DFT results

When Sc2HfSe4 in Cmmm is calculated with r²SCAN, the volume is 22.5 Å³ per atom. We ran r²SCAN-L on Hf2GeN in P6_3/mmc ((0001) in-plane biaxial strain of +1.2%) and found that its volume is 15.4 Å³ per atom. When Ti2MoNi in P4/mmm is calculated with LDA, the volume is 13.8 Å³ per atom. When YAlGe in Cmcm is calculated with PBEsol, the volume is 21.7 Å³ per atom. As measured, it has a volume of 20.31 Å³/atom (diffraction).